First-principles data

When CaHfS3 in P3m1 (constrained to the SrHfS3 lattice) is calculated with GW (G0W0@PBE), the calculated direct gap Eg,dir is 2.517 eV.
When IrCu in P-6m2 (constrained to the CoCu lattice) is calculated with PBE, the electronic density of states near the Fermi level (within about 0.2 eV) is 0.857 states/eV per atom and the avg. Fermi velocity vF is 4.210 10⁵ m/s.
We ran r2SCAN on MgZnSSe in P3m1 (constrained to the CdZnSSe lattice) and found that its direction-averaged hole mass mh (harmonic mean) is 0.461 m_e.
We ran LDA on TiTaRuCu in P4mm and found that its electronic density of states near the Fermi level (within about 0.2 eV) is 0.570 states/eV per atom and its avg. Fermi velocity vF is 3.024 10⁵ m/s.
We ran MACE-MPA-0 (machine-learned potential) on La2RuAlO6 in I4/m (+0.75% isotropic strain within the (001) plane) and found that its strain energy per atom is 1.085 meV atom⁻¹ and its average in-plane stress (tensile positive) is 1.912 GPa.
We ran PET-OMat-S (machine-learned potential) on Li2VNbO6 in R3 and found that its lowest zone-center optical phonon frequency (negative if imaginary) is 146.1 cm^-1.
When moganite (SiO2) in C2/c is calculated with PBE, the calculated band gap is 5.64 eV. Experiment gives SiO2 (phase not stated) a band gap of 9.0 eV (indirect).
When In5P2As2Sb in R3m is calculated with LDA, the V/N is 27.6 A^3/atom.
When WSe3 in P4/ncc (-1% biaxial strain in the (001) plane) is calculated with HSE06@PBE, the calculated direct gap Eg,dir is 0.792 eV.
We ran MACE-MPA-0 (machine-learned potential) on Ca2TiSiO6 in P4/mmm (-2.25% strain along [001], no Poisson relaxation) and found that its strain energy per atom is 5.553 meV atom⁻¹ and its uniaxial stress σ (positive in tension) is -7.849 GPa.
When a sheet of GaS is calculated with r2SCAN, the EA is 3.70 eV.
We ran PBE on Zr3Hf3N8 in Imm2 and found that its K0 is 209 GPa.
When KScSn2O6 in Amm2 (at 16 GPa) is calculated with r2SCAN, the lattice constant a is 7.856 Å, the b-axis lattice constant is 5.479 Å, the c-axis length is 5.631 Å, the density ρ is 5.721 g/cm3, the nearest-neighbor distance averaged over all atoms is 2.048 Å and the shortest center-to-vertex distance in the Sc coordination polyhedron is 2.046 Å.
When MoNbCN in P4/mmm is calculated with SevenNet-l3i5 (machine-learned potential), the elastic tensor component C44 is 36.02 GPa, the Poisson's ratio (Hill) is 0.388, the longitudinal sound speed in the polycrystalline material is 7.117 km/s, the transverse acoustic velocity vT in polycrystalline form is 3.045 km/s and the Debye temperature (elastic) is 463.8 K.
We ran GFN1-xTB (tight binding) on CoNi3Si8 in Pm-3m ((001)-plane biaxial strain: +1%, cell clamped out of plane) and found that its strain energy per atom is 2.036 meV atom⁻¹ and its average in-plane stress (tensile positive) is 2.095 GPa.
We ran PBE+U on MgEu2BSi2 in Fddd and found that its lattice constant a is 8.210 Å, its b-axis lattice constant is 14.00 Å and its c-axis length is 18.42 Å.
When zincblende FeN (+1% isotropic strain within the (001) plane) is calculated with r2SCAN, the calculated band gap is 0.00 eV.
When SnZn3S4 in Pm is calculated with PBE0@PBE, the calculated direct gap Eg,dir is 3.493 eV.
We ran GW (G0W0@PBE) on layered hexagonal AlN in P63/mmc (+0.75% isotropic strain within the (10-10) plane) and found that its calculated direct gap Eg,dir is 4.639 eV. Experimentally, AlN (F-43m) has a smallest direct gap of 5.93 eV (film, spectroscopic ellipsometry).
When W2V5N7 in P-6m2 is calculated with r2SCAN, the calculated band gap is 0.00 eV.
When HfZrN2 in P-6m2 (-3.6% isotropic strain within the (0001) plane) is calculated with PBEsol, the lowest zone-center optical phonon frequency (negative if imaginary) is 170.8 cm^-1.
We ran HSE06@PBE on Ga2YBN4 in Pm and found that its calculated band gap is 2.56 eV.
When In4Te2SeS in Pm is calculated with HSE06@PBE, the calculated direct gap Eg,dir is 0.846 eV.
We ran PBE on AgAl4 in P-6m2 (-2% isotropic strain within the (11-20) plane) and found that its calculated band gap is 0.00 eV.
When HfZrCl8 in P2 is calculated with PBE+D3(BJ), the lattice constant a is 6.209 Å, the b-axis lattice constant is 7.430 Å, the c-axis length is 6.345 Å, the density ρ is 3.312 g/cm3, the nearest-neighbor distance averaged over all atoms is 2.389 Å and the interaxial angle β in the conventional cell is 108.6 °.
When ZrTiVN in P-6m2 is calculated with r2SCAN, the V/N is 14.3 A^3/atom.
We ran r2SCAN on Pb2ZrTiO6 in P4/mmm (remark: doubtful) and found that its direction-averaged hole mass mh (harmonic mean) is 0.487 m_e.
When SnSiGe2 in P-4m2 (uniaxial strain ∥ [100]: -1%) is calculated with PBE+D3(BJ), the strain energy per atom is 0.869 meV atom⁻¹ and the uniaxial stress σ (positive in tension) is -1.066 GPa.
We ran rVV10 on 3C-Ag and found that its V/N is 18.2 A^3/atom. Experiment gives it a volume of 17.05 Å³/atom (293 K, diffraction).
We ran PBEsol on rutile TiO2 in P42/mnm (remark: doubtful: it includes the strain energy of another functional's geometry) and found that its ΔEf is -3.13 eV atom⁻¹. As measured, TiO2 (P42/mnm) has a formation enthalpy of -943.9 kJ/mol (298 K, CODATA review of thermochemical data).
When Ti3WNi2Al6 in P2/m is calculated with PBEsol, the ΔEf is -0.40 eV atom⁻¹.
When HfNb2TiO8 in Pm is calculated with r2SCAN, the V/N is 11.6 A^3/atom.